Simulation summary

CuNb2 in #140 by DFT-PBEsol (remark: without LO-TO splitting) → highest optical phonon frequency at Γ 312 1/cm
CoSi in #71 by DFT-PBEsol (remark: without LO-TO splitting) → highest optical phonon frequency at Γ 521 1/cm; vs experiment: CoSi (P213): highest zone-centre phonon 420 cm⁻¹ (single crystal, infrared reflectivity)
SnZr2S6 in #12 by rVV10 (remark: without LO-TO splitting) → highest optical phonon frequency at Γ 320 1/cm
Zn2Ag2Y in #139 by DFT (LDA) (remark: without LO-TO splitting) → highest optical phonon frequency at Γ 274 1/cm